Computed values

With PBEsol, we obtain for wurtzite InSb a volume of 35 Å³ per atom. As measured, InSb (F-43m) has a volume of 33.98 Å³/atom (diffraction). Calculations on C49 TiSi2 (space group Cmcm) with LDA yield a volume of 14 Å³ per atom. Experiment gives TiSi2 (Fddd) a volume of 14.14 Å³/atom (diffraction). Calculations on NbVMo (space group I4mm) with PBEsol yield a volume of 15 Å³ per atom. Calculations on InSc2N3 (space group P3m1) with LDA yield a volume of 14 Å³ per atom. Calculations on MgSiS3 (space group R-3) with PET-OMAD-S (machine-learned potential) yield a volume of 18 Å³ per atom. Calculations on Si2CSn (space group Fmm2) (uniaxial [001] strain of +2%) with PBE yield a volume of 19 Å³ per atom. Calculations on half-Heusler LiZnAs (space group F-43m) (-3% biaxial strain in the (001) plane) with LDA yield a volume of 16 Å³ per atom. Calculations on zinc-blende InP (space group F-43m) (+1.5% biaxial strain in the (111) plane) with WC yield a volume of 26 Å³ per atom. In experiments on unstrained InP (F-43m), the volume is 25.41 Å³/atom (diffraction). With r2SCAN, we obtain for CsCl-type MgRh (space group Pm-3m) a volume of 15 Å³ per atom. Measurements on MgRh (Pm-3m) find a volume of 14.88 Å³/atom (diffraction). Calculations on TaCo2Al (space group P4/mmm) with r2SCAN yield a volume of 13 Å³ per atom. With PBEsol, we obtain for InCu (space group P4/nmm) a volume of 18 Å³ per atom. With PET-OMAD-S (machine-learned potential), we obtain for TaSiC2 (space group P-4m2) a volume of 12 Å³ per atom.